Computed values

At the HSE06 level, Ga6NiSr [P4/mmm, tetragonal] (on the lattice of CaNiGa6) shows a computed VBM–CBM gap of 0.0 eV.
At the r2SCAN level, Ru5AgCo4 [P4/mmm, tetragonal] (-1% uniaxial strain along [100]) (remark: doubtful) shows a magnetic moment of 0.7 μ_B/atom.
According to PBEsol, Mn2La [Fd-3m, cubic] (on the lattice of LaAl2) has a compression modulus of 27 GPa.
According to WC, Ni3Te4 [R-3m, rhombohedral] has a computed VBM–CBM gap of 0.0 eV.
At the r2SCAN level, CuPtW2Nb4 [R-3m, rhombohedral] shows a volume per atom of 16 Å^3/atom.
According to DD-RSH-CAM, C2H6O6 [P21/c] has a computed VBM–CBM gap of 8.6 eV.
At the HSE06 level, AlSnIr2Fe2Ti2 [P-4m2, tetragonal] (-2% uniaxial strain along [110]) shows a volume per atom of 14 Å^3/atom.
According to PET-OMAD-S (machine-learned potential), rutile-type RuO2 has a volume per atom of 10 Å^3/atom. Experimentally, RuO2 (P42/mnm) has a volume of 10.45 Å³/atom (diffraction).
According to evGW0@PBEsol, Pd2BaS4 [P21/m, monoclinic] (+0.8% biaxial strain in the (001) plane) has a computed lowest direct band-gap energy E_dir of 1.851 eV.
At the optPBE-vdW level, TaV2Mo2Si10 [I4/mmm] shows a computed VBM–CBM gap of 0.0 eV.
At the BEEF-vdW level, Ti7Te [Fm-3m, cubic] (at 9 GPa) shows a density of states N(E) averaged over approximately EF ± 0.2 eV of 1.288 states/eV per atom.
According to SevenNet-0 (machine-learned potential), AlZn7Ba2 [P-4m2, tetragonal] has an isotropic shear modulus μ (Hill approximation) of 10.38 GPa, an E_Hill of 28.44 GPa, a C11 of 47.70 GPa, a C12 of 21.82 GPa, a C13 of 35.38 GPa and a C33 of 61.55 GPa.
At the HSE06 level, CdGeAs2 [Amm2, orthorhombic] shows a computed VBM–CBM gap of 0.0 eV. In the lab, CdGeAs2 (phase not stated) shows a band gap of 0.53 eV (crystalline state, from electrical measurements).
According to SCAN+rVV10, Hf4TeSe3 [C2] (-1.6% biaxial strain in the (010) plane) has a volume per atom of 20 Å^3/atom.
According to PBEsol, Fe5Ca [P6/mmm, hexagonal] has a magnetic moment of 1.6 μ_B/atom.
According to LDA, TaW2S4Te2 [P3m1, trigonal] has a computed VBM–CBM gap of 0.0 eV.
According to BLYP, Ga2In4Sb3As3 [P-4m2, tetragonal] has a volume per atom of 33 Å^3/atom.
At the r2SCAN level, RhCo2PdO6 [R3, rhombohedral] (R3 order with 75% unlike pairs) (remark: doubtful: it includes the strain energy of another functional's geometry) shows an E_rel (reference: R3 ordering, 100% unlike pairs) of 44.66 meV per atom.
According to r2SCAN, RuPd3Ir2Si3 [Amm2] has a D_calc of 11.65 g/cm³, an average nearest-neighbour interatomic distance of 2.406 Å, an a-axis lattice constant of 3.719 Å, a lattice parameter b of 10.94 Å, a c-axis length of 6.228 Å and a mean Ir-site bond distance (CN = 12) of 2.727 Å.
According to PBEsol, hcp Cu [P63/mmc] has a D_calc of 9.282 g/cm³, an average nearest-neighbour interatomic distance of 2.523 Å, an a-axis lattice constant of 2.525 Å, a c-axis length of 4.117 Å and a mean Cu-site bond distance (CN = 12) of 2.524 Å. As measured, Cu (cubic, Fm-3m) has a density of 8.96 g/cm³ (298 K).
At the LAK level, Al4PAsSb2 [I-42m, tetragonal] (remark: doubtful: it includes the strain energy of another functional's geometry) shows a ΔEf of -0.4 eV atom⁻¹.
At the vdW-DF-cx level, SnIn2Zn6Sc6 [C2/m, monoclinic] shows a density of states N(E) averaged over approximately EF ± 0.4 eV of 0.802 states/eV per atom.
At the PET-OMAD-S (machine-learned potential) level, Ag2Zn3Ga3 [R32] shows a volume per atom of 16 Å^3/atom.
According to HSE06, BiSc2SbO8 [Cmmm, orthorhombic] has a computed lowest direct band-gap energy E_dir of 2.067 eV.